Crystal & Space group & Case & Theory & Theoretical band gap [eV] & lab value \\
\hline
Y$_2$Sn$_2$O$_5$Se$_2$ & I4/mmm, no. 139 & P = 4 GPa & hybrid DFT (HSE06) & 1.1 & - \\
Ga$_5$P$_2$As$_2$Sb & R3m, no. 160 & - & optB88-vdW & 0.0 & - \\
HfTa2NbC4 & I4/mmm & - & DFT (LDA) & 0.0 & - \\
Mg3SeTe2 & Imm2 & +0.75% biaxial strain in the (010) plane & DFT (r2SCAN) & 2.8 & - \\
SnGeO$_4$ & Pmn2$_1$, no. 31 & +3% strain applied along the [100] axis & revPBE+D3(BJ) & 0.8 & - \\
ZrGeSi$_2$O$_8$ & C2/m, no. 12 & biaxially strained by +2.4% in the (001) plane, cell otherwise fixed & HSE06@PBE & 4.6 & - \\
Ti$_2$VSnSe$_8$ & P$\bar{3}$m1, no. 164 & - & LDA (VWN) & 0.0 & - \\
zinc-blende InAs & F-43m & - & PBEsol+D3 & 0.0 & band gap 0.36 eV (zinc blende) \\
spinel zinc indate & Fd$\bar{3}$m, no. 227 & - & PBE0@PBE & 3.6 & - \\
In3GaTe4 & P3m1 & -1% biaxial strain in the (0001) plane & DFT (LDA) & 0.2 & - \\
Zr$_3$GeO$_8$ & Immm, no. 71 & - & HSE06@PBE & 3.8 & - \\
Pb$_6$SnS$_7$ & R$\bar{3}$, no. 148 & uniaxial [11$\bar{2}$0] strain of -3%, laterally clamped & hybrid DFT (HSE06) & 0.2 & - \\
InS & C2/m & - & SCAN & 1.1 & InS (orthorhombic, Pnnm): band gap 2.07 eV (4.2 K) \\
Rb$_2$AuGaF$_6$ & Fm$\bar{3}$m, no. 225 & - & MS2 & 0.8 & - \\
MgZnO$_2$ & Cmmm, no. 65 & under biaxial strain of -1.6% in the (001) plane & DFT (r2SCAN) & 2.5 & MgZnO2 (alloy, P63mc): band gap 4.5 eV (film) \\
spinel ZnCr2S4 & Fd-3m & - & hybrid DFT (HSE06) & 1.5 & - \\